compound; symmetry; system; method; remark; result; measured
t-SnBaF4; -; +2% axial strain in the [110] direction; PET-OMat-S+D3(BJ) (machine-learned potential); -; "strain energy per atom 0.804 meV atom⁻¹; uniaxial stress (tension positive) 0.743 GPa"; -
NiPtCoFe; Pmmm, orthorhombic; -0.75% axial strain in the [010] direction; GGA-PBEsol; -; average volume per atom 12 Å³/atom; -
In2GaAsSb2; P3m1, trigonal; -; PET-OMat-S (machine-learned potential); -; formation energy from the elements -0.1 eV per atom; -
ordered Ge0.75Si0.25O2; Cmmm, orthorhombic; +3% (001) biaxial strain; GGA-PBEsol; -; εs 17; -
SbSI; Pnma, orthorhombic; [010]–[100] shear strain: +4.5%; DFT-LDA; -; "reciprocal of the direction-averaged inverse hole effective mass 0.420 m_0; strain energy per atom 2.390 meV atom⁻¹; τ_shear 0.610 GPa"; -
Ga3ScO6; P-3m1, trigonal; -; HSEsol; -; computed direct band gap 3.693 eV; -
AlIn6PAs6; Cm, monoclinic; -; SevenNet-0+D3(BJ) (machine-learned potential); -; formation energy from the elements -0.2 eV per atom; -
Ga4B3P7; Cm, monoclinic; +3% axial strain in the [001] direction; GGA-PBE; -; "reciprocal of the direction-averaged inverse hole effective mass 0.276 m_0; strain energy per atom 9.720 meV atom⁻¹; uniaxial stress (tension positive) 6.262 GPa"; -
Ruddlesden-Popper MnSr2O4; -; -1% axial strain in the [110] direction; GGA-PBEsol; doubtful; reciprocal of the direction-averaged inverse hole effective mass 3.073 m_0; -
ordered W0.25Mo0.75; P2/m, monoclinic; -1.2% axial strain in the [001] direction; GGA-PBEsol; -; average volume per atom 15 Å³/atom; -
Ni; -; ferromagnetically ordered; DFT-LDA; -; largest local magnetic moment (spin contribution) 0.605 μ_B; Ni (Fm-3m): ordered moment = 0.6 μB (for Ni, reduced to saturation at 0 K)
Fe2BiTiO6; R3, rhombohedral; at 3 gigapascals; MACE-MPA-0 (machine-learned potential); -; average volume per atom 12 Å³/atom; -
Si5C3Ge2; R3m; -; PET-MAD-S 1.6 (machine-learned potential); -; average volume per atom 14 Å³/atom; -
TiSiC2; R3m; +0.8% uniaxial strain along [0001]; GGA-PBEsol; doubtful; reciprocal of the direction-averaged inverse hole effective mass 1.370 m_0; -
ordered Sc0.4In0.2Al0.4N; C2/m, monoclinic; -; GGA-PBEsol; -; formation energy from the elements -1.3 eV per atom; -
AlInO3; R32, rhombohedral; -; DFT-LDA; -; "Voigt–Reuss–Hill shear modulus 95.65 GPa; VRH Young's modulus 250.0 GPa; elastic constant C11 379.4 GPa; elastic constant C12 182.4 GPa; elastic constant C13 132.7 GPa"; -
Bi2Ta3Sc3; Amm2, orthorhombic; at 2 gigapascals; GGA-PBE; -; average volume per atom 21 Å³/atom; -
MnZn6O8; Fm-3m, cubic; -; GGA-PBE; -; formation energy from the elements -1.4 eV per atom; -
Sb2S2Te; I4/mmm; at 3 GPa; PBE+D3; doubtful; DOS near EF (about ±0.2 eV) 0.128 states/eV per atom; -
ordered Si0.25Ge0.75C; P-43m, cubic; -1% axial strain in the [001] direction; AM05; -; reciprocal of the direction-averaged inverse hole effective mass 0.505 m_0; -
PdTiGe; P4/nmm, tetragonal; -; AM05; -; formation energy from the elements -0.5 eV per atom; -
Al2B2N3P; Pmm2, orthorhombic; -; rev-vdW-DF2; -; wavenumber of the lowest-lying optical phonon at the Brillouin zone centre (negative if imaginary) -171.5 cm-1; -
VBr2; P-3m1; -; HSEsol; not the ground state; computed band-gap energy 3.6 eV; -
Mg2SnGeO6; Cm; -; PET-OMat-S (machine-learned potential); -; average volume per atom 12 Å³/atom; -